Computed values

Formula  Space group  System  Method  Remark  Result  experiment
monoclinic AgAu2Al  Cm  using the MgAu2Al cell parameters  r2SCAN meta-GGA  -  computed band gap 0.0 eV  -
rhombohedral ScPdCu3Ni  R3m  -  r2SCAN meta-GGA  -  E_f -0.4 eV/atom  -
trigonal Te4AsP3Cl4  P3m1  -  PET-MAD-S 1.6+D3(BJ) (machine-learned potential)  doubtful: it relaxed to a cell whose proportions differ from the given one's by over 8%  mean atomic volume 26 Å^3/atom  -
ZrMo2Si6  C222  -  HSE06 hybrid DFT  doubtful: the average over energy may be far from the value at the Fermi level itself, and can even change the other way  N(E) within ~0.2 eV of E_F 0.138 states/eV per atom  -
hexagonal ZrAuZn4  P6/mmm  -  DFT-LDA  doubtful: it includes the strain energy of another functional's geometry  E_f -0.3 eV/atom  -
CaIrCuZn  R3m  -  r2SCAN meta-GGA  -  E_f -0.3 eV/atom  -
MgTi2Rh3  P4/mmm  -  r2SCAN meta-GGA  -  ρ × λ parallel to the c axis 46.09 10⁻¹⁶ Ω m²  -
tetragonal Ag2YGaSe4  I-4  -  PET-MAD-S 1.6 (machine-learned potential)  -  E_f -0.9 eV/atom  -
HfRuNiZn  Pmmm  -  vdW-DF  doubtful: it includes the strain energy of another functional's geometry  E_f -0.5 eV/atom  -
monoclinic KRbTl2O2  Cm  -  r2SCAN meta-GGA  without LO-TO splitting  maximum zone-center phonon frequency (no LO-TO splitting) 371 cm-1  -
Mg5SSeTe3  R3m  -1.6% uniaxial strain along [0001]  DFT-LDA  -  mean atomic volume 29 Å^3/atom  -
trigonal LaSc2LuO6  P3m1  -  r²SCAN+D3(BJ)  -  mean atomic volume 13 Å^3/atom  -
tetragonal ZnAl2GeN4  I-42m  -  vdW-DF2  -  mean atomic volume 12 Å^3/atom  -
rhombohedral InGaN2  R-3m  under an applied pressure of 6 GPa  r2SCAN meta-GGA  -  ΔV/V_0 -2.648 %  -
orthorhombic Ru2PtNi  Cmmm  -  AM05  -  lowest zone-center optical phonon frequency (negative if imaginary) 83.41 cm-1  -
rocksalt yttrium nitride  -  shear strain of +1.2% between the [001] and [110] directions  SG4  -  strain energy E_s 0.806 meV per atom; tangential stress 1.513 GPa  -
hexagonal CrGa2  P6/mmm  -  DFT (PBEsol)  -  N(E) within ~0.2 eV of E_F 0.571 states/eV per atom; average Fermi velocity 3.839 10⁵ m/s; spin polarisation near the Fermi level 36.48 %; elastic stiffness constant C11 116.2 GPa; elastic stiffness constant C12 126.5 GPa; elastic stiffness constant C13 43.55 GPa  -
tetragonal NbAu3  P4/mmm  -  r2SCAN meta-GGA  -  mean atomic volume 17 Å^3/atom  -
orthorhombic MoPt2  Immm  under uniaxial strain of -0.5% in the [100] direction  r2SCAN meta-GGA  -  mean atomic volume 15 Å^3/atom  unstrained MoPt2 (Immm): volume 14.77 Å³/atom (diffraction)
trigonal CoBi2O6  P-31m  under uniaxial strain of +1.6% in the [0001] direction  r2SCAN meta-GGA  -  mean atomic volume 13 Å^3/atom  -
Mg4CuGa  I422  -3% biaxial strain in the (100) plane  PET-MAD-S 1.6 (machine-learned potential)  -  strain energy E_s 9.635 meV per atom; half-trace of the in-plane stress tensor (compression negative) -2.950 GPa  -
Cd2MgS2Te  P3m1  -  DFT (PBEsol)  -  mean atomic volume 27 Å^3/atom  -
tetragonal Sr3Ca2Bi2O2  P-4m2  -  mBEEF  -  E_f -1.8 eV/atom  -
trigonal Tl2Ga2S3Te  P3m1  -  r²SCAN+D3(BJ)  -  crystal density 5.971 g cm⁻³; mean distance to the closest neighbouring atom 2.552 Å; cell length a 3.900 Å; unit-cell edge length c 16.30 Å; ⟨d⟩ from the Tl site to its 4 NNs 2.591 Å  -